At the LDA level, La2AlGe (Amm2, orthorhombic) shows a calculated band gap of 0.00 eV. At the HSE06 level, GaAl2N3 (I4/mmm) (-2.4% biaxial strain in the (001) plane, other dimensions held) shows a calculated smallest direct gap of 5.585 eV. In the lab, GaAl2N3 (alloy, P63mc) shows a band gap of 4.87 eV (film, optical transmittance and reflectance). According to r2SCAN+rVV10, gallium niobate (GaNbO4) (C2/m, monoclinic) (+3% (010) biaxial strain) has a volume of 12.8 Å³ per atom. In experiments on unstrained GaNbO4 (C2), the volume is 12.59 Å³/atom (diffraction). At the PBEsol level, Ti3Ru3BP2 (P-62m) shows an energy of formation of -1.01 eV per atom.